Computed values

With PBE+U, we obtain for CaEu<sub>2</sub>Al<sub>3</sub>Si<sub>3</sub> (space group #194) a net spin moment of 1.59 μB per atom.
Calculations on Ni<sub>2</sub>AlFe (space group #123) with PBEsol yield a net spin moment of 0.85 μB per atom.
Calculations on CoRu<sub>3</sub>Ni<sub>2</sub>Si<sub>3</sub> (space group #119) with r2SCAN yield a net spin moment of 0.42 μB per atom.
Calculations on Fe<sub>2</sub>PtPd<sub>9</sub> (space group #123) with PBE yield a net spin moment of 0.79 μB per atom.
With PBE+U, we obtain for Li<sub>4</sub>Rh<sub>3</sub>CoO<sub>8</sub> (space group #2) a net spin moment of 0.25 μB per atom.
With PBE, we obtain for YFe<sub>5</sub> (space group #191) (-1% biaxial strain in the (0001) plane) a net spin moment of 1.53 μB per atom.
Calculations on V<sub>4</sub>AlSe<sub>8</sub> (space group #216) (on the lattice of V4AlS8) with r2SCAN yield a net spin moment of 0.38 μB per atom.
With revPBE, we obtain for MnAu<sub>2</sub> (space group #139) (+3% biaxial strain in the (001) plane, other dimensions held) a net spin moment of 1.37 μB per atom. Experiment gives unstrained MnAu2 (tetragonal, I4/mmm) a saturation moment per atom of 1.16 μB (in a saturating field, field-induced ferromagnetic state, extrapolated to infinite field and 0 K, magnetization).
Calculations on Mn<sub>2</sub>PAs (space group #31) with PBE yield a net spin moment of 0.74 μB per atom.
With r2SCAN, we obtain for KVO3 (space group Pbcm) a net spin moment of 0.00 μB per atom.
Calculations on Ti<sub>4</sub>V<sub>4</sub>CN<sub>7</sub> (space group #38) with BLYP (remark: doubtful) yield a net spin moment of 0.10 μB per atom.
With PBEsol, we obtain for Ba<sub>2</sub>MnMoO<sub>6</sub> (space group #225) (+1.5% biaxial strain in the (001) plane) a net spin moment of 0.36 μB per atom.
With WC, we obtain for PdNi<sub>3</sub> (space group #65) a net spin moment of 0.56 μB per atom. When Ni0.75Pd0.25 (alloy, Fm-3m) is measured, the saturation moment per atom is 0.59 μB.
Calculations on HfVN2 (space group P-3m1) with PBE yield a net spin moment of 0.30 μB per atom.
With PBEsol, we obtain for MoTiTe<sub>4</sub> (space group #123) (+1.5% biaxial strain in the (001) plane) a net spin moment of 0.41 μB per atom.
Calculations on AgNiF<sub>4</sub> (space group #65) with PBE+U yield a net spin moment of 0.17 μB per atom.